Simulation summary

ZrGeO4 (Cmmm) by rigid-ion Morse (force field) → bulk modulus 275 GPa; vs measured: ZrGeO4 (I41/a): bulk modulus 238 GPa (high-pressure angle-dispersive powder X-ray diffraction)
TaNi6Ga (P-6m2) by DFT-PBEsol → bulk modulus 226 GPa